## beta-gallium selenide in P6$_3$/mmc, hexagonal, 2D form, 4-layer slab
PBE+D4 results
electron affinity: 4.20 eV
observed: GaSe (phase not stated): electron affinity = 3.35 eV

## diamond cubic Si in Fd-3m, (111) surface, 9.5 Å film, hydrogen-capped
GGA-PBEsol results
electron affinity: 3.56 eV

## BaAgAs in P63/mmc, (11-20) surface, 4.6 Å film
r²SCAN results
electron affinity: 2.44 eV

## Mg3Zn2CdO6 in P31m, (10-10) surface, 5.0 Å film
r²SCAN results
electron affinity: 3.56 eV

## AlGa$_2$Sb$_3$ in P3m1, trigonal, (11-20) surface, thickness t = 8.8 Å
r²SCAN results
electron affinity: 3.95 eV

## ordered In$_{0.5}$Ga$_{0.5}$S in R3m, rhombohedral, 2D form, thickness 1 layer
GGA-PBEsol results
remark: doubtful
electron affinity: 4.27 eV

## alpha-cristobalite silica in P4$_3$2$_1$2, tetragonal, (001) surface, thickness t = 5.3 Å
LDA results
electron affinity: 4.61 eV
observed: SiO2 (phase not stated): electron affinity = 0.9 eV

## wurtzite zinc telluride in P6$_3$mc, hexagonal, (10-10) surface, thickness t = 11.1 Å
GGA-PBEsol results
electron affinity: 3.48 eV
observed: ZnTe (F-43m): electron affinity = 3.53 eV

## ordered Sb$_2$Se$_{1.5}$Te$_{1.5}$ in C2/m, monoclinic, 2D form, thickness 1 layer
rev-vdW-DF2 results
electron affinity: 4.76 eV

## ordered In$_{0.6}$Al$_{0.4}$P$_{0.6}$As$_{0.4}$ in R3m, rhombohedral, (11-20) surface, thickness t = 8.3 Å
LDA results
electron affinity: 4.13 eV

## tungsten disulfide (WS$_2$), neutral tungsten on the sulfur site in a sheet, 36 atoms per supercell
HSE06@PBE results
remark: doubtful
electron affinity: 4.11 eV

## Cd$_2$CaAs$_2$ in P-3m1, trigonal, (11-20) surface, thickness t = 4.5 Å
HSE06@PBE results
electron affinity: 3.48 eV

## SnSSe in C2/m, monoclinic, 2D form, thickness 1 layer
LDA results
electron affinity: 5.51 eV

## zinc silicon nitride (ZnSiN$_2$) in R3m, rhombohedral, (11-20) surface, thickness t = 9.2 Å
GGA-PBE results
electron affinity: 4.22 eV

## AgReO4 in I41/a, (001) surface, 11.3 Å film
GGA-PBEsol results
electron affinity: 5.31 eV

## zincblende Si$_{0.5}$Ge$_{0.5}$, (110) surface, H-capped slab of thickness 3.9 Å
GGA-PBE results
electron affinity: 2.88 eV